DFT results

As measured, Fe3O4 (Fd-3m) has a volume of 10.56 Å³/atom (diffraction). When Fe3O4 (Pmma) is calculated with r2SCAN, the cell volume per atom is 10.6 A^3/atom.
When RbTl3Te4 (I422) is calculated with r2SCAN+rVV10, the cell volume per atom is 34.4 A^3/atom.